{"formula": "Heusler LuCu2In", "sg": "Fm-3m", "measured": "volume = 17.24 Å³/atom (diffraction)", "xc": "DFT (PBE)", "average volume per atom [Å^3/atom]": 17.8}
{"formula": "fluorite-type CoSi2", "sg": "Fm-3m", "xc": "PW91", "average DOS within approximately ±0.2 eV of the Fermi level [states/eV per atom]": 0.356, "average band velocity magnitude at EF [10⁵ m/s]": 7.306}
{"formula": "SiH", "sg": "P-3m1", "case": "-3% biaxial strain in (0001), no Poisson relaxation", "xc": "HSE06@PBE", "theoretical band-gap energy [eV]": 2.59}
{"formula": "AlBN2", "sg": "Pmm2", "xc": "r²SCAN+D3(BJ)", "remark": "doubtful", "reciprocal of the direction-averaged inverse hole effective mass [m₀]": 1.097}
{"formula": "CuAsSe2", "sg": "R3m", "case": "in the unit cell of CuPSe2", "xc": "DFT (PBE)", "average nearest-neighbor distance ⟨dNN⟩ [Å]": 2.412, "average As-site bond length (4 nearest neighbors) [Å]": 2.481}
{"formula": "Fe4Co", "sg": "Fmmm", "case": "+2% biaxial strain in (001), no Poisson relaxation", "xc": "SevenNet-0 (machine-learned potential)", "remark": "doubtful: it relaxed to a cell whose proportions differ from the given one's by over 8%", "ΔE vs. the undeformed cell [meV atom⁻¹]": 5.339, "⟨σ∥⟩ (tension positive) [GPa]": 2.608}
{"formula": "MoRu", "sg": "P-6m2", "case": "-0.8% biaxial strain in the (0001) plane", "xc": "DFT-LDA", "lowest ω_opt(Γ) (< 0 if imaginary) [cm^-1]": 146.4}
{"formula": "LuIn2GaO6", "sg": "R3", "xc": "MACE-MPA-0 (machine-learned potential)", "K0 [GPa]": 161}